{"formula": "Ga4AlAs5", "sg": "I-4", "xc": "SCAN", "formation enthalpy [eV/atom]": -0.4}
{"formula": "FeMoO4Cl", "sg": "No. 129", "xc": "DFT-LDA", "remark": "doubtful: it includes the strain energy of another functional's geometry", "formation enthalpy [eV/atom]": -1.7}
{"formula": "C8H7SbO2", "sg": "No. 4", "xc": "rVV10", "formation enthalpy [eV/atom]": -0.1}
{"formula": "GeWS2Se2", "sg": "P-3m1", "xc": "PET-OMat-S (machine-learned potential)", "remark": "doubtful: it includes the strain energy of another functional's geometry", "formation enthalpy [eV/atom]": -0.2}
{"formula": "Hf2Co2Pt", "sg": "No. 127", "xc": "HSE06 hybrid DFT", "formation enthalpy [eV/atom]": -0.6}
{"formula": "Al5PAs3Sb", "sg": "Imm2", "xc": "HSE06 hybrid DFT", "formation enthalpy [eV/atom]": -0.6}
{"formula": "MnPt2Ni4", "sg": "No. 12", "xc": "PET-OMat-S (machine-learned potential)", "formation enthalpy [eV/atom]": -0.1}
{"formula": "ordered CdS0.5Te0.5", "sg": "No. 123", "xc": "MACE-MPA-0 (machine-learned potential)", "formation enthalpy [eV/atom]": -0.3}
{"formula": "C2N2S4", "sg": "P21/c", "xc": "r2SCAN+D3(BJ)", "remark": "doubtful: it includes the strain energy of another functional's geometry", "formation enthalpy [eV/atom]": 0.3}
{"formula": "K2SnI6", "sg": "P4/mnc", "xc": "DFT (PBEsol)", "formation enthalpy [eV/atom]": -1.0}
{"formula": "VNb2Cr2N5", "sg": "No. 44", "xc": "DFT (PBEsol)", "formation enthalpy [eV/atom]": -0.9}
{"formula": "Zr2Ir3CuSi4", "sg": "No. 115", "xc": "HSE06 hybrid DFT", "formation enthalpy [eV/atom]": -0.9}
{"formula": "CIN", "sg": "No. 129", "xc": "r2SCAN+rVV10", "formation enthalpy [eV/atom]": 0.4, "measured": "CIN (R3m): formation enthalpy = 166.2 kJ/mol (298 K)"}
{"formula": "Ni2In-type MnNiSi", "xc": "DFT-LDA", "formation enthalpy [eV/atom]": -0.5}
{"formula": "SrPb2", "sg": "No. 11", "xc": "PET-OMAD-S (machine-learned potential)", "formation enthalpy [eV/atom]": -0.4}
{"formula": "Pb3Hg2Se2Te3", "sg": "No. 160", "xc": "rSCAN", "remark": "doubtful: it includes the strain energy of another functional's geometry", "formation enthalpy [eV/atom]": -0.3}
{"formula": "SrSiTaVO8", "sg": "No. 143", "xc": "r2SCAN meta-GGA", "formation enthalpy [eV/atom]": -2.8}
{"formula": "TaNbN", "sg": "No. 8", "xc": "PET-OMAD-S (machine-learned potential)", "formation enthalpy [eV/atom]": -1.1}
{"formula": "KBaP", "sg": "F-43m", "xc": "HSE06 hybrid DFT", "formation enthalpy [eV/atom]": -0.8}
{"formula": "NaNbTe2", "sg": "P-6m2", "xc": "DFT-LDA", "remark": "doubtful: it includes the strain energy of another functional's geometry", "formation enthalpy [eV/atom]": -0.6}
{"formula": "SiSn", "sg": "Fm-3m", "xc": "MACE-MPA-0 (machine-learned potential)", "formation enthalpy [eV/atom]": 0.3}
{"formula": "BaPtBiO6", "sg": "No. 162", "xc": "DFT (PBEsol)", "formation enthalpy [eV/atom]": -1.3}
{"formula": "ScInCr2O8", "sg": "P-3m1", "xc": "HSE06 hybrid DFT", "remark": "doubtful: it includes the strain energy of another functional's geometry", "formation enthalpy [eV/atom]": -1.9}
{"formula": "In4Pb", "sg": "No. 164", "xc": "RPA@r2SCAN", "remark": "doubtful: it includes the strain energy of another functional's geometry", "formation enthalpy [eV/atom]": 0.0, "measured": "In0.8Pb0.2 (alloy, I4/mmm): formation enthalpy = 0.7949 kJ/mol, or 0.008239 eV/atom (315 K, liquid tin solution calorimetry)"}